PBEsol+D3(BJ) run on yttrium fluorosulfide in P6_3mc (remark: without LO-TO splitting) finished: top optical phonon = 342 cm⁻¹
r2SCAN run on TiMoSi2C4 in P3m1, at 4 GPa (remark: without LO-TO splitting) finished: top optical phonon = 794 cm⁻¹
PET-OMat-S (machine-learned potential) run on MgYPtGe2 in I-4m2 finished: volume = 19.0 Å³ per atom
r2SCAN run on CsNa2Bi intermetallic in Pmmn, at 1.5 GPa (remark: doubtful: the result may have an error that comes from the set-up or the analysis) finished: lowest optical phonon at the zone centre (negative if imaginary) = 33.65 cm⁻¹
LDA run on hexagonal palladium monotelluride, +2.4% uniaxial strain along [1-100] (remark: doubtful) finished: mean Fermi velocity = 5.881 10⁵ m/s
PBEsol run on MgHf3O4 (magnesium hafnium oxide) in Pm-3m finished: volume = 11.4 Å³ per atom
r2SCAN run on Na2TiTeO6 in R-3 finished: mean electron mass = 0.60 electron masses
optB86b-vdW run on In2Ga2Se3Te in Cm, +2% biaxial strain in the (100) plane, other dimensions held finished: theoretical smallest direct gap = 0.261 eV
PBEsol run on LaCuO3 (lanthanum copper oxide) in R-3c, +2.4% uniaxial strain along [0001], other dimensions held finished: density of states within about 0.2 eV of the Fermi level = 0.282 states/eV per atom, energy relative to the unstrained cell = 5.559 meV/atom, uniaxial stress, positive in tension = 6.340 GPa
PBEsol run on B19 NbPt finished: density of states within about 0.2 eV of the Fermi level = 0.838 states/eV per atom, mean Fermi velocity = 4.096 10⁵ m/s
BLYP+D3(BJ) run on Rb2PBr5 in I4mm finished: mean electron mass = 0.62 electron masses
HSE06 run on GeTaSi2C3Sn in Cm finished: energy of formation = 0.40 eV per atom
HSE06 run on Cd3ZnSTe3 in P3m1 finished: theoretical smallest direct gap = 1.157 eV, hole mass (harmonic mean over directions) = 0.281 m_e
WC run on CaInSeS in R3m finished: density of states within about 0.2 eV of the Fermi level = 0.743 states/eV per atom, mean Fermi velocity = 2.306 10⁵ m/s
PBEsol run on La2PtCuP2 (lanthanum platinum copper phosphide) in P-6m2 finished: lowest optical phonon at the zone centre (negative if imaginary) = -106.7 cm⁻¹
PBEsol run on hafnium(IV) nitride in C2/m, -2.25% biaxial strain in the (001) plane (remark: without LO-TO splitting) finished: top optical phonon = 766 cm⁻¹
DD-RSH-CAM run on YScInN3 (yttrium scandium indium nitride) in P3m1 finished: theoretical band gap = 2.34 eV
PBEsol run on Na2Pt3Se4 (sodium platinum selenide) in Fmmm finished: volume = 22.5 Å³ per atom
optB86b-vdW run on Al5PBi2Sb2 in Imm2 finished: theoretical smallest direct gap = 0.470 eV
LDA run on hexagonal boron nitride, at 8 GPa finished: theoretical smallest direct gap = 4.183 eV [expt.: BN (hexagonal (h-BN), P63/mmc): smallest direct gap = 6.4 eV (film, 300 K, photocurrent spectroscopy)]
AM05 run on Al3BP3N in Pmm2 finished: theoretical smallest direct gap = 0.493 eV
r2SCAN+rVV10+SOC run on Zn4SSe3 in I-42m finished: volume = 21.6 Å³ per atom
optPBE-vdW run on Mg2CdZnO4 (magnesium cadmium zinc oxide) in P-4m2, +1% uniaxial strain along [001] finished: theoretical smallest direct gap = 1.398 eV
r2SCAN run on Mg3Zn2STe4 in Cm finished: lowest optical phonon at the zone centre (negative if imaginary) = 46.16 cm⁻¹
r2SCAN run on IrCu2Al4 in Cmmm finished: volume = 14.3 Å³ per atom
r2SCAN run on HfZrZnIn intermetallic in I4/mmm finished: theoretical band gap = 0.00 eV
r2SCAN run on Ag3SnF7 in Cm, at 2 GPa finished: static permittivity = 8.7
HSE06+D3 run on sulfur in Cmme, at 1.5 GPa finished: lowest optical phonon at the zone centre (negative if imaginary) = 67.94 cm⁻¹
r2SCAN run on PbMg4Se5 (lead magnesium selenide) in Imm2 finished: static permittivity = 8.2
PET-OMat-S+D3(BJ) (machine-learned potential) run on BaPb2 intermetallic in Pnma finished: volume = 36.4 Å³ per atom
HSE06 run on AgCd2InS4 (silver cadmium indium sulfide) in I-42m, at 6 GPa finished: change in volume = -8.175 %
HSE06 run on Ir5Pt intermetallic in Cmmm, +2% biaxial strain in the (001) plane, other dimensions held finished: lowest optical phonon at the zone centre (negative if imaginary) = 93.36 cm⁻¹